PET-OMat-S (machine-learned potential) run on Ti3AlC2 (P63/mmc), -0.75% biaxial strain in the (0001) plane finished: energy difference ΔE with respect to the unstrained lattice = 1.710 meV atom⁻¹, average in-plane normal stress (+ tensile, − compressive) = -2.903 GPa
DFT-LDA run on Ti2Mo2SeTe7 (P3m1) finished: V/N = 24.3 Å³/atom
GGA-PBEsol run on Na₃Ag₂ (No. 123), strained +3% in shear between [100] and [001] finished: D(E) averaged from about 0.2 eV below to about 0.2 eV above EF = 0.283 states/eV per atom, energy difference ΔE with respect to the unstrained lattice = 0.787 meV atom⁻¹, shearing stress = 0.344 GPa
GGA-PBE run on ordered Ga₀.₅Al₀.₅As (No. 8) finished: conduction-band effective mass = 0.07 m_0
r²SCAN run on NaMgSb (No. 129) finished: bulk elastic modulus = 29 GPa
GGA-PBE run on Co₈Zn₅B₄ (No. 65) finished: max. atomic spin moment ms = 0.000 Bohr magnetons
GGA-PBEsol run on ordered Hf₀.₇₅Ti₀.₂₅N (No. 221) finished: V/N = 11.0 Å³/atom
PBE+D3(BJ) run on ordered NaCl₀.₈Br₀.₂ (No. 139) (remark: doubtful: it includes the strain energy of another functional's geometry) finished: enthalpy of formation = -1.92 eV/atom
GGA-PBE run on zinc-blende GaP finished: V/N = 20.9 Å³/atom [expt.: volume 20.24 Å³/atom (diffraction)]
DFT-LDA run on InTe (I4/mcm) finished: computed Eg = 0.00 eV [expt.: band gap 0.22 eV (polycrystal, optical absorption)]
PBE+U run on Gd₃Ag₂As₃ (No. 194) finished: max. atomic spin moment ms = 6.920 Bohr magnetons
rev-vdW-DF2 run on FeTaTe4 (P2/m) finished: magnetic moment = 0.10 Bohr magnetons per atom
SevenNet-0 (machine-learned potential) run on Pb₂ZrTiO₆ (No. 25), biaxially strained by -2.25% in the (100) plane finished: energy difference ΔE with respect to the unstrained lattice = 8.208 meV atom⁻¹, average in-plane normal stress (+ tensile, − compressive) = -4.570 GPa
GGA-PBE run on RuSn₂ (No. 136) finished: ρ_calc = 7.695 g/cm^3, mean nearest-neighbor separation = 2.623 Å, unit-cell edge length a = 6.631 Å, c-axis lattice parameter = 3.322 Å, mean bond length between the Sn site and its 6 nearest neighbours = 3.050 Å
SevenNet-0 (machine-learned potential) run on CaMgFeH₆ (No. 216), biaxially strained by -1.5% in the (110) plane finished: energy difference ΔE with respect to the unstrained lattice = -0.250 meV atom⁻¹, average in-plane normal stress (+ tensile, − compressive) = -1.049 GPa
GGA-PBEsol run on Ta₂Nb₂CN₃ (No. 156), +1.5% (0001) biaxial strain, out-of-plane dimension fixed finished: D(E) averaged from about 0.2 eV below to about 0.2 eV above EF = 0.273 states/eV per atom